Computed values

crystal, space group, system, theory, V/N [Å^3/atom], lab value
Mg3Al, Pm-3m, -, AM05, 20.8, -
InAl4GaN6, P3m1, -, PET-OMAD-S (machine-learned potential), 11.4, -
Ni3Si, Pm-3m, -, optB88-vdW, 10.8, -
AlB3P4, Pmm2, -, LDA, 17.0, -
Hg5Zn3S4Se4, Cm, -, PBEsol, 24.7, -
hcp Ru, P63/mmc, under an applied pressure of 6 GPa, WC, 13.2, Ru (P63/mmc) at ambient pressure: volume 13.57 Å³/atom (diffraction)
orthorhombic Ta3N5, -, -1.2% (001) biaxial strain, PBE, 12.8, unstrained Ta3N5 (Cmcm): volume 12.82 Å³/atom (diffraction)
B2 RuAl, Pm-3m, -, PBEsol, 13.2, volume 13.39 Å³/atom (diffraction)
MnPTe3, C2/m, -, rev-vdW-DF2, 26.2, -
TiNbCu4, F-43m, +3% (001) biaxial strain, SevenNet-0 (machine-learned potential), 13.7, -
18R-ZnS, -, uniaxial strain ε = +1% along [0001], Stillinger-Weber (force field), 19.8, unstrained ZnS (P63mc): volume 19.81 Å³/atom (diffraction)
tetragonal perovskite SrZrO3, -, -, MACE-MPA-0+D3(BJ) (machine-learned potential), 14.2, SrZrO3 (Pnma): volume 13.79 Å³/atom (diffraction)
TiSi, Cmmm, -, WC, 14.3, -
MoV3O8, Cm, at 6 GPa, LDA, 10.5, -
L12 AgAu3, Pm-3m, +1% biaxial strain in the (001) plane, EAM (force field), 16.9, -
Ni4Hg3Sn3, P2/m, +1.5% biaxial strain in the (001) plane, PBE, 18.7, -